DFT results

According to DFT-PBEsol, SrAg2Al [#166] (remark: doubtful) has a c-axis Drude plasma frequency of 3.635 eV and a c-axis resistivity–mean free path product of 24.80 10⁻¹⁶ Ω m². At the DFT (r2SCAN) level, Sc3In3GaN7 [#160] shows an electron band mass of 0.48 m₀. At the DFT-PBEsol level, Sc4Zr2In2ON [#139] shows a cell volume per atom of 17 Å^3/atom. At the DFT-PBEsol level, Fe6Al3VSi2 [#65] (+1.6% strain along [001], no Poisson relaxation) (remark: without LO-TO splitting) shows a top zone-centre optical mode of 388 cm-1. According to rev-vdW-DF2, HfSnSe2Te2 [P-3m1] has a cell volume per atom of 29 Å^3/atom. According to r²SCAN+D4, Mg2In3GaO8 [#166] has a cell volume per atom of 12 Å^3/atom. At the hybrid DFT (HSE06) level, chalcopyrite magnesium silicon nitride ((001) in-plane biaxial strain of +1%) shows a calculated band gap of 4.8 eV. In experiments on unstrained MgSiN2 (Pna21), the band gap is 5.6 eV (X-ray emission and absorption). According to PET-OMAD-S (machine-learned potential), Si5CGe4 [#119] (under +2.4% shear between [110] and [001]) (remark: without LO-TO splitting) has a top zone-centre optical mode of 544 cm-1. At the MACE-MPA-0 (machine-learned potential) level, NbW6 [#166] shows a C44 of 156.2 GPa, a ν (Hill average) of 0.325, a polycrystalline P-wave velocity of 5.561 km/s, a polycrystalline shear wave velocity of 2.833 km/s and an elastic-constant Debye temperature TD of 372.8 K. At the OFR2 level, In2AlGaN3As [#8] (remark: doubtful: it includes the strain energy of another functional's geometry) shows a formation energy of -0.3 eV/atom. At the DFT-PBEsol level, chalcopyrite copper gallium disulfide [#122] ((001) in-plane biaxial strain of +1.5%) shows a cell volume per atom of 18 Å^3/atom. Experimentally, unstrained CuGaS2 (I-42d) has a volume of 18.72 Å³/atom (diffraction). At the hybrid DFT (HSE06) level, LiRhAl2 [#225] shows a cell volume per atom of 13 Å^3/atom. In the lab, it shows a volume of 13.35 Å³/atom (diffraction).